First-principles data

Compound & Space group & experimental value & Theory & Result \\
\hline
UPd2Al3 & P6/mmm & - & r2SCAN meta-GGA & palladium electric field gradient (V$_{zz}$) -2.20 ×10²¹ V/m²; (V$_{xx}$ − V$_{yy}$)/V$_{zz}$ at the Pd site 0.00; abs(C$_Q$) for Pd 35.1 MHz; highest-frequency Pd NQR line 10.5 MHz; aluminum electric field gradient (V$_{zz}$) -1.82 ×10²¹ V/m²; (V$_{xx}$ − V$_{yy}$)/V$_{zz}$ at the Al site 0.10 \\
Ba2Ag4SnGe3 & P-4m2 & - & r2SCAN meta-GGA & spectral width of the hyperbolic regime 0.00 eV; average imaginary part of the interband relative permittivity (800–2500 nm) 26 \\
HfSi$_2$ & No. 180 & HfSi2 (Cmcm): plasma energy 1.5 eV (Drude parameters from optical data collated by Nava et al.) & r2SCAN meta-GGA & unscreened Drude ħω_p 5.35 eV; lowest of the three principal unscreened plasma energies 4.78 eV; lowest plasmon excitation energy 19.21 eV; fraction of incident sunlight absorbed by an opaque specimen 43 %; daylight transmittance of a 10 nm film 19 %; spectral width of the hyperbolic regime 0.00 eV \\
Li3LuAs2 & P-3m1 & - & r2SCAN meta-GGA & effective hole mass parallel to the ab plane 0.96 mₑ; hole effective mass along c 0.13 mₑ \\
BaS$_5$Si$_2$ & No. 227 & - & r2SCAN+rVV10 & barium electric field gradient (V$_{zz}$) -12.3 ×10²¹ V/m²; (V$_{xx}$ − V$_{yy}$)/V$_{zz}$ at the Ba site 0.00; abs(C$_Q$) for Ba 70.1 MHz; highest-frequency Ba NQR line 35.0 MHz; silicon electric field gradient (V$_{zz}$) -1.89 ×10²¹ V/m²; (V$_{xx}$ − V$_{yy}$)/V$_{zz}$ at the Si site 0.00 \\
Y5PtIn4 & P4/mmm & - & r2SCAN meta-GGA & 4d orbital population per Y atom (occupied states) 2.1; DOS-weighted average of E − E$_F$ over occupied Y 4d states -2.24 eV; 5d orbital population per Pt atom (occupied states) 9.0; DOS-weighted average of E − E$_F$ over occupied Pt 5d states -3.56 eV; 5s orbital population per In atom (occupied states) 1.2; DOS-weighted average of E − E$_F$ over occupied In 5s states -5.85 eV \\
Li$_2$O$_6$PaW & No. 2 & - & HSE06 hybrid DFT & calculated electronic band gap 1.07 eV \\
AlBaPt$_2$Zn & No. 119 & - & r2SCAN meta-GGA & ε$_2$^inter(3 eV) 10; ε$_2$^inter(5 eV) 4.7 \\
SrPd2Al3 & P6/mmm & - & r2SCAN meta-GGA & ρλ along the worst axis 20.6 ×10⁻¹⁶ Ω m² \\
AlFe$_5$ & No. 65 & - & r2SCAN meta-GGA & mean Bader atomic volume of iron 12.9 Å³; mean Bader atomic volume of aluminum 7.8 Å³ \\
Fe$_3$Ge & No. 139 & - & r2SCAN meta-GGA & reflectivity at 450 nm 49 %; reflectivity at 550 nm 49 %; reflectivity at 633 nm 55 %; reflectivity at 650 nm 56 % \\
Ba2NpS6 & P42/nmc & - & r2SCAN+rVV10 & E above hull 0.0 meV/atom; cohesive energy 4.88 eV per atom; volumetric mass density 5.04 g/cm3; E$_{form}$ (SOC) -1.788 eV per atom \\